## MnP-type PdSi (Pnma), (001) surface, 6.2 Å film
SevenNet-l3i5 (machine-learned potential) results
surface energy: 1.18 J/m²

## WMo(001) surface (Imma, #74), 13.3 Å film
PBEsol results
mean distance to the nearest neighbour: 2.669 Å
distance between the film's outermost nuclei: 10.99 Å
shortest distance between two atoms: 2.626 Å

## Al4P3As (I-42m, #121), Ge_As, under -0.5% of biaxial strain in the (001) plane, 1 in 4
PBEsol results
remark: doubtful
net spin moment of the cell: 0.330 μB
largest spin moment on one atom: 0.083 μB

## NiGaS2Br2 (Pmm2, #25), two-dimensional (2D) nanosheet, 2 layers
rVV10 results
remark: doubtful
work function: 5.79 eV

## Ni2Al5 (P63/mmc, #194)
r²SCAN results
density of states within about 0.4 eV of the Fermi level: 0.329 states/eV per atom

## RbGdS2(11-20) surface (R-3m, #166), 6.1 Å film
PET-OMat-S+D3(BJ) (machine-learned potential) results
surface energy: 0.85 J/m²

## AgCu6 (C2/m), (001) surface, 11.5 Å film
PET-OMAD-S (machine-learned potential) results
surface energy: 2.08 J/m²

## aluminum orthotantalate(010) surface (C2/c, #15), 10.0 Å film
HSE06@PBE results
theoretical smallest direct gap: 5.179 eV

## NaScZn4N4(100) surface (P2/m, #10), 5.8 Å film
PBE0 results
theoretical band gap: 2.55 eV

## lithium iron arsenide(100) surface (P4/nmm, #129), 3.8 Å film
PBE results
density of states within about 0.2 eV of the Fermi level: 0.595 states/eV per atom
spin polarisation near the Fermi level: 22.75 %
largest spin moment on one atom: 2.179 μB

## PbSnO3 (Cmcm), (110) surface, 9.3 Å film
PBEsol results
surface energy: 0.86 J/m²

## NaBiF4 (R-3m)
r²SCAN results
volume: 14.8 Å³ per atom

## SiGe (P21/m, #11), S_Ge (next to 3 Ge and 1 Si), under +2% of biaxial strain in the (001) plane ({110} on the underlying cubic axes), 1 in 16
PBEsol results
substitution energy: 1.07 eV

## SnSi3Ge4 (Cm, #8)
PBEsol results
theoretical gap between filled and empty levels: 0.177 eV

## SnGeSeTe (R3m, #160)
PBE results
theoretical widest gap near the Fermi level: 0.288 eV
theoretical gap between filled and empty levels: 0.288 eV

## rocksalt vanadium(IV) carbide (Fm-3m, #225), Zr_V, 1 in 16
r²SCAN results
remark: doubtful
substitution energy: 0.34 eV

## WMnCo2P2 (Pmn21, #31)
PBE results
net magnetic moment: 0.53 μB per atom

## InGaSeTe, Pb substituting for Ga in a sheet, 1 in 9
WC results
remark: doubtful
net spin moment of the cell: 0.500 μB
largest spin moment on one atom: 0.086 μB

## PdCoOSe(11-20) surface (R3m, #160), 4.8 Å film
LDA results
work function: 5.17 eV

## HfTi4N5 (R-3m, #166), Ti_Hf⁰, 40-atom cell, from the pure elements
PBEsol results
formation energy: -0.28 eV

## CrB-type vanadium monoboride(001) surface, 4.5 Å film
PBEsol results
remark: doubtful
density of states within about 0.2 eV of the Fermi level: 0.447 states/eV per atom

## 2H-molybdenum(IV) telluride
rev-vdW-DF2 results
lattice constant a: 3.544 Å
lattice constant c: 14.15 Å
density: 7.579 g/cm³
mean distance to the nearest neighbour: 2.733 Å
mean spacing of the layers: 7.075 Å
measured: a = 3.52, c = 13.91 Å (single crystal, 100 K, single-crystal X-ray diffraction), density = 7.7 g/cm³

## YCo2Ge2 (I4/mmm), (100) surface, 7.8 Å film
r2SCAN+rVV10 results
density of states within about 0.2 eV of the Fermi level: 0.767 states/eV per atom

## InSbTe2Se, two-dimensional (2D) nanosheet
HSE06 results
theoretical band gap: 0.99 eV